1. La2GaGe3 [C2]: HSE V/N 23.6 Å³ per atom
2. NaBiTe2 [R-3m]: r²SCAN V/N 33.0 Å³ per atom
3. Y-Au compound YAu5 [F-43m]: AM05+U calculated energy gap 0.00 eV
4. N2SeZr2 [P63/mmc], +0.5% (0001) biaxial strain: PET-OMAD-S+D3(BJ) (machine-learned potential) strain-induced change in total energy 0.811 meV/atom, ⟨σ_∥⟩ (tension positive) 1.750 GPa
5. Sb2Se2Te [R3m], uniaxially strained by +2.4% along [1-100]: SevenNet-l3i5+D3(BJ) (machine-learned potential) (remark: without LO-TO splitting) highest Γ-point phonon frequency 189 1/cm
6. AsMg4N6P [Cm]: GGA-PBEsol lowest optical phonon frequency at Γ (imaginary shown as negative) 207.3 1/cm, mean high-frequency relative permittivity 4.544, polarization-averaged long-wavelength refractive index 2.132
7. CdHg5Se3Te3 [P3m1]: Stillinger-Weber (force field) bulk modulus 46 GPa
8. ordered HgS0.25Se0.25Te0.5 [Amm2]: GGA-PBEsol (remark: without LO-TO splitting) highest Γ-point phonon frequency 224 1/cm
9. CaLaO6SbZn [Cm]: r²SCAN (remark: without LO-TO splitting) highest Γ-point phonon frequency 710 1/cm
10. indium(I) chloride [Cmcm]: LDA V/N 25.6 Å³ per atom; vs measured: InCl (P213): volume 29.56 Å³/atom (diffraction)
11. La-Zr-Al compound LaZr3Al8 [P3m1]: HSE calculated energy gap 0.00 eV
12. B2 PtSc: optB88-vdW density of electronic states g(E) within roughly 0.2 eV on either side of the Fermi level 0.636 states/eV per atom, average electron speed at the Fermi level 6.787 10⁵ m/s, G_Hill 43.28 GPa, polycrystalline Young's modulus (Hill) 118.0 GPa, elastic tensor component C11 183.2 GPa, elastic tensor component C12 123.3 GPa
13. C4HfSi3 [R3m]: GGA-PBEsol (remark: doubtful: the cell is unstable against strain in DFT) elastic tensor component C11 343.4 GPa, elastic tensor component C12 140.7 GPa, elastic tensor component C13 80.68 GPa, elastic tensor component C33 459.8 GPa, elastic tensor component C44 -223.9 GPa
14. CNNbV [R-3m]: HSE calculated energy gap 0.00 eV
15. ordered Sn0.25Si0.75O2 [Pmmm]: rigid-ion Morse (force field) G_Hill 128.5 GPa, polycrystalline Young's modulus (Hill) 335.0 GPa, Poisson's ratio (Voigt–Reuss–Hill average) 0.304, longitudinal sound speed in the polycrystalline material 9.578 km/s, shear sound speed (polycrystalline) 5.086 km/s, Debye temperature from elastic constants 807.0 K
16. ordered MgInI0.5Br1.5Cl [Fmmm]: HSE V/N 29.5 Å³ per atom
17. SSe5TiZr2 [Cm]: r2SCAN+D3(BJ) calculated smallest direct gap 0.495 eV
18. calcium lanthanum selenide (CaLa2Se4) [Fd-3m], cell parameters taken from SrLa2Se4: r²SCAN calculated smallest direct gap 2.727 eV
19. titanium rhodium boride (Ti2Rh6B) [Fm-3m]: r²SCAN formation energy from the elements -0.73 eV per atom
20. boron monosulfide [P-3m1]: HSE06+D3 lowest optical phonon frequency at Γ (imaginary shown as negative) 209.9 1/cm
21. Ti3Sn [Pm-3m], +1% uniaxial strain along [111]: r²SCAN (remark: doubtful) average electron speed at the Fermi level 1.881 10⁵ m/s
22. GeO8Ti2Zr [Pmmm]: r²SCAN mean high-frequency relative permittivity 5.713, polarization-averaged long-wavelength refractive index 2.390
23. manganese platinum oxide (MnPtO4) [P-1]: vdW-DF-cx V/N 11.0 Å³ per atom
24. Ta-Nb-Mo-W compound Ta4Nb2Mo3W3 [I4/mmm]: PET-OMat-S (machine-learned potential) V/N 17.0 Å³ per atom
25. MgLaScCd [F-43m]: HSE03 density of electronic states g(E) within roughly 0.2 eV on either side of the Fermi level 0.954 states/eV per atom, average electron speed at the Fermi level 2.976 10⁵ m/s
26. barium lead strontium oxide (Ba2PbSrO4) [P4/mmm]: TM (remark: doubtful: the cell and its end members may not have kept one structure) ΔE_mix vs. Pm-3m Ba3SrO4 and Pm-3m Pb3SrO4 -15.23 meV/atom
27. lanthanum europium iron carbide (LaEu3Fe4C4) [I4mm]: HISS density of electronic states g(E) within roughly 0.4 eV on either side of the Fermi level 0.277 states/eV per atom, spin polarization around the Fermi energy -10.28 %, max. atomic spin moment m_s 7.004 Bohr magnetons
28. SrAlPt2Sn [I-4m2]: r²SCAN formation energy from the elements -0.90 eV per atom
29. CuSc2O [R3m]: SevenNet-0 (machine-learned potential) V/N 13.9 Å³ per atom
30. Sc-Hf-Zn-Sn compound ScHfZnSn [P4mm]: GGA-PBEsol lowest optical phonon frequency at Γ (imaginary shown as negative) 80.83 1/cm, phonon contribution to the basal-plane electrical resistivity at 300 K 58.03 micro-ohm cm, phonon-limited resistivity along the c axis at 300 K 116.6 micro-ohm cm, electron-phonon mass enhancement parameter λ 0.848, mean free path of electrons at 300 K 2.185 nm
31. ordered AlP0.6As0.4 [R3m]: GFN1-xTB (tight binding) V/N 21.5 Å³ per atom
32. ordered ZnS0.625Te0.375 [P3m1]: r²SCAN lowest optical phonon frequency at Γ (imaginary shown as negative) 25.94 1/cm, lattice thermal conductivity (κ_xx + κ_yy + κ_zz)/3 at 300 K 8.115 W/(m·K), κ_L (⊥ c, 300 K) 9.047 W/(m·K), isotopically pure lattice thermal conductivity κ_pure at 300 K, averaged over x, y and z 8.365 W/(m·K)